First-principles data

## Cs3As (Fm-3m)
DFT (LDA) results
computed Eg (direct): 1.022 eV

## ordered Ge0.625Si0.375 (Pmm2), +1.5% [100] uniaxial strain
DFT-PBEsol results
strain energy Es: 2.059 meV per atom
σ_uniaxial (tensile > 0): 2.007 GPa

## lutetium oxide (P-3m1), using the La2O3 cell parameters
DFT-PBEsol results
harmonic mean of the directional hole effective masses: 0.896 mₑ

## cobalt chloride, isolated sheet, uniaxial strain of +1% parallel to the shortest primitive vector
WC results
largest single-site spin moment (m_max): 2.486 Bohr magnetons

## Pb6S5Se (C2/m), +1.5% biaxial strain in the (100) plane
DFT-PBEsol results
unit cell dimension a: 13.16 Å
lattice parameter b: 6.025 Å
length of lattice vector c: 8.525 Å
ρ_calc: 7.699 g/cc
mean nearest-neighbour (NN) spacing: 2.955 Å
shortest S–X distance (X in the first shell): 2.937 Å

## CaPdCoAs2 (P-4m2)
DFT-r2SCAN results
net spin moment: 0.00 μB per atom

## PtSi (Pm-3m), on the lattice of CoSi
RPBE results
computed bandgap energy: 0.00 eV
experiment: unstrained PtSi (B31, Pnma): band gap 0 eV (a metal, no gap)

## AuAl (R-3m)
DFT-r2SCAN results
computed bandgap energy: 0.00 eV
experiment: AuAl (monoclinic B31, P21/m): band gap 0 eV (metallic, no gap)

## Cd7MgSe8 (P3m1)
DFT-PBE results
volume per atom: 29.8 Å³ per atom

## Ti (Im-3m)
r2SCAN+rVV10 results
net spin moment: 1.42 μB per atom

## GeS, sheet, +1.6% uniaxial strain in its plane, at right angles to a shortest lattice vector
DFT-PBE results
conduction band minimum below the vacuum level: 3.27 eV

## Li4NiF7 (F-43m)
DFT-PBE results
softest optical mode frequency at q = 0 (negative if unstable): -194.2 1/cm

## cubic strontium titanate, at 4 gigapascals
GW (G0W0@PBE) results
computed Eg (direct): 3.642 eV
experiment: SrTiO3 (cubic perovskite, Pm-3m) at ambient pressure: smallest direct gap 3.75 eV

## TaMnGe4 (C2/m), +2.4% uniaxial strain along [010], other dimensions held
PET-OMat-S (machine-learned potential) results
strain energy Es: 3.759 meV per atom
σ_uniaxial (tensile > 0): 3.547 GPa

## Ba2ZrSnO6 (P4/mmm), biaxially strained by -2.4% in the (110) plane
DFT-PBEsol results
computed Eg (direct): 3.982 eV
experiment: unstrained BaZr0.5Sn0.5O3 (alloy, Pm-3m): band gap 4.2 eV (UV-vis diffuse reflectance at room temperature)

## anatase (titanium dioxide), +1.5% shear, axes [100] and [001]
PET-OMat-S (machine-learned potential) results
remark: without LO-TO splitting
highest-frequency Γ mode without LO–TO splitting: 607 1/cm
experiment: unstrained TiO2 (anatase, I41/amd): highest zone-centre phonon 639 cm⁻¹ (powder, Raman)

## Sr2TiSnO6 (P4/mmm)
optB88-vdW+U results
volume per atom: 13.0 Å³ per atom

## BaCoNiAs2 (I-4m2)
DFT (LDA) results
remark: doubtful
net spin moment: 0.08 μB per atom

## LaIrSi3 (I4mm), biaxially strained by -2.25% in the (110) plane
LDA (VWN) results
DOS within ~0.2 eV of EF: 0.330 states/eV per atom

## Pb2CuTeO6 (I4/m), biaxially strained by +1% in the (001) plane
r2SCAN+rVV10 results
net spin moment: 0.10 μB per atom

## ordered AgIn0.5Ga0.5O2 (C2/m)
DFT-PBEsol results
E_form: -1.16 eV atom⁻¹

## ordered Ge0.25Si0.75O2 (Immm), biaxially strained by +3% in the (010) plane
PET-OMat-S (machine-learned potential) results
softest optical mode frequency at q = 0 (negative if unstable): 79.93 1/cm

## Si2C3 (I-4m2), -2.4% [001] uniaxial strain
LAK results
remark: doubtful
harmonic mean of the directional hole effective masses: 0.876 mₑ

## SnCdS2 (P4/mmm)
DFT-PBEsol results
E_form: -0.48 eV atom⁻¹

## GaSbS3, isolated sheet
DFT-PBEsol results
computed Eg (direct): 1.807 eV

## K2CaSiO4 (I-42m)
DFT-r2SCAN results
electron effective mass m*: 0.51 mₑ

## PbSi9 (I-4), +1.8% shear, axes [110] and [001]
GLLB-SC results
harmonic mean of the directional hole effective masses: 0.226 mₑ

## Ag3Cu3Sb2 (Pmm2)
DFT (LDA) results
DOS within ~0.2 eV of EF: 0.285 states/eV per atom

## ordered Al0.75In0.25N (Cm), +0.75% [010] uniaxial strain
PET-OMat-S (machine-learned potential) results
strain energy Es: 0.575 meV per atom
σ_uniaxial (tensile > 0): 2.010 GPa

## hexagonal LiO (P63/mmc), +0.75% biaxial strain in the (0001) plane
DFT-PBEsol results
unit cell dimension a: 3.149 Å
length of lattice vector c: 7.549 Å
ρ_calc: 2.350 g/cc
mean nearest-neighbour (NN) spacing: 1.793 Å
shortest O–X distance (X in the first shell): 1.531 Å
largest O–ligand distance in the first coordination shell: 1.531 Å
experiment: unstrained LiO (hexagonal, P63/mmc): density 2.363 g/cm³; unstrained LiO (P63/mmc): a = 3.164, c = 7.724 Å (diffraction)

## wurtzite indium nitride
B3LYP results
computed Eg (direct): 1.009 eV
experiment: band gap 0.69 eV (wurtzite, 0 K)

## BiGaO3 (C2/m)
HSE06@PBE results
computed Eg (direct): 3.089 eV